Calculated properties

crystal & symmetry & case & theory & calculated E_gap [eV] & experiment \\
\hline
Rb2NiF6 & Fm-3m & +3% biaxial strain in the (001) plane, other dimensions held & HSE06 & 4.39 & - \\
1T-HfSe₂ & No. 164 & +1.6% biaxial strain in the (0001) plane, other dimensions held & GW (G₀W₀@PBE) & 1.10 & unstrained HfSe2 (P-3m1): band gap 1.0 eV (295 K, scanning tunnelling spectroscopy) \\
Ti3HfCN3 & Amm2 & - & WC & 0.00 & - \\
LaYAl2O6 & P4/mmm & - & AM05 & 3.09 & - \\
monoclinic CdZn₃Se₂Te₂ & No. 6 & +2.4% biaxial strain in the (001) plane & HSE06@PBE & 1.34 & - \\
ZrTi3O8 & C222 & - & HSE06 & 3.73 & - \\
trigonal Sc₂Ge₂Te₅ & No. 164 & +3% uniaxial strain along [1-100] & PBEsol0 & 1.53 & - \\
AlB5Sb6 & P-6m2 & - & r²SCAN+D4 & 0.00 & - \\
c-BN & - & +1.5% uniaxial strain along [111] & HSE06 & 5.89 & unstrained BN (cubic, F-43m): band gap 6.4 eV \\
hexagonal LuCo₃B₂ & No. 191 & on the lattice of LuOs3B2 & PBE & 0.00 & - \\
ordered W₀.₅Mo₀.₅Se₂ & - & two-dimensional (2D) nanosheet, -0.5% biaxial strain in its plane & HSE06 & 2.11 & - \\
cubic Cu₃Fe & No. 225 & - & AM05 & 0.00 & - \\
cubic ordered Sn₀.₅Si₀.₅O₂ & No. 216 & - & GW (G₀W₀@PBE) & 5.83 & - \\
beta-NaFeO2-type MgSiN₂ & - & -2% biaxial strain in the (100) plane & HSE06@PBE & 5.70 & unstrained MgSiN2 (wurtzite-type superstructure, orthorhombic, Pna21): band gap 5.6 eV (powder, X-ray absorption and emission spectroscopy) \\
α-Cr₂O₃ & - & -3% biaxial strain in the (0001) plane & r²SCAN0 & 5.78 & unstrained Cr2O3 (R-3c): band gap 3.4 eV \\
rock-salt PbSe & Fm-3m & - & rev-vdW-DF2 & 0.34 & band gap 0.26 eV (295 K, optical absorption edge) \\
hexagonal MoVS₄ & No. 187 & -3.6% biaxial strain in the (0001) plane & optB88-vdW & 0.00 & - \\
CuScCl4 & Cmmm & at 6 GPa & HSE06 & 1.63 & - \\
trigonal MgCdZn₂O₄ & No. 156 & - & GW (G₀W₀@PBEsol) & 1.26 & - \\
tetragonal Sr₂TiSnO₆ & No. 123 & at 2 GPa & PBE+U & 2.42 & - \\
monoclinic SnSi₃CGe₃ & No. 8 & +1.2% uniaxial strain along [001] & PBE & 0.00 & - \\
HfZrO4 & P-4m2 & +2.4% biaxial strain in the (001) plane, other dimensions held & HSE06 & 5.49 & - \\
monoclinic AlB₃N₃P & No. 8 & - & PBE0@PBE & 2.89 & - \\
tetragonal ordered Rb₀.₆Na₀.₄Br & No. 139 & on the lattice of K3Na2Br5 & PBE0 & 5.92 & - \\